First-principles data

| crystal | symmetry | case | functional | remark | CBM depth below vacuum [eV] | experiment |
|---|---|---|---|---|---|---|
| Si2N2O | - | film with its surfaces parallel to the (110) planes, around 9 angstroms thick, outermost nitrogen swapped out for arsenic | HSE06@PBE | - | 4.44 | - |
| Sn4S5Se3 | Pm | sheet, 1 layer | HSE06@PBE | doubtful | 4.90 | - |
| PbC2O4 | P-1 | 2D slab, thickness 1 layer | LAK | - | 2.63 | - |
| GaAl2Sb3(11-20) surface | P3m1 | thickness t = 6.5 Å | HSE06 | - | 4.62 | - |
| CdI2-type SnSe2 | - | 2D slab, 2L | PBE+D3(BJ) | - | 5.29 | SnSe2 (P-3m1): electron affinity = 5.18 eV (n-type) |
| ordered Sn0.5Ge0.5S0.5Te0.5(11-20) surface | R3m | thickness t = 6.2 Å | HSE06 | - | 4.00 | - |
| α-MgH2(001) surface | - | thickness t = 13.5 Å | PBEsol+D3(BJ) | - | 2.12 | - |
| Al3PAs2(100) surface | I-4m2 | thickness t = 9.9 Å | PBE+D3 | - | 4.62 | - |
| ordered Sn0.5Si0.5O2(010) surface | Cmmm | thickness t = 9.7 Å | PBE | - | 5.55 | - |
| Y2Sc2Si3(11-20) surface | P-6m2 | thickness t = 4.7 Å | PBEsol | - | 3.43 | - |
| InGaSe3(11-20) surface | R3c | thickness t = 13.6 Å | PBE | - | 5.25 | - |
| HfSSe | - | sheet | PW91 | - | 5.05 | - |
| Bi2Se2Te | - | neutral Te vacancy in a sheet, 35-atom cell | rSCAN | - | 4.84 | - |
| BAlP2(11-20) surface | R3m | thickness t = 8.8 Å | PBE | - | 4.64 | - |
| alpha-GeS | - | 2D slab, 3L | HSE06@PBE | - | 3.27 | GeS (Pnma): electron affinity = 4.11 eV (photoemission ionisation energy minus band gap) |
| CaCl2 | R-3m | 2D slab, 2L | HSE06@PBE | - | 1.77 | - |
| K3P(0001) surface | P6_3/mmc | thickness t = 10.1 Å | HSE06@PBE | - | 1.73 | - |
| BiSbSe2Te | R3m | 2D slab, thickness 1 layer | PBE+D3(BJ) | - | 4.64 | - |
| 1T-HfSe2 | P-3m1 | sheet, 4 layers | PBE0@PBE | - | 4.46 | - |
| chalcopyrite CdGeAs2(110) surface | - | thickness t = 8.4 Å | revTPSS | - | 4.34 | - |
| Na2S(110) surface | Fm-3m | thickness t = 11.3 Å | PBE | - | 2.26 | - |
| rock-salt GeTe | Fm-3m | (100) surface, 6.0 Å film | PBE | - | 3.32 | GeTe (R3m): electron affinity = 4.2 eV (2e+20 carriers per cm³, from Al-Al2O3-GeTe junction, tunnelling) |
| BiGaS3 | - | 2D slab | LDA | - | 4.85 | - |
| Ba2CaB2O6 | C2/m | (100) surface, 8.4 Å film | PBEsol | - | 0.97 | - |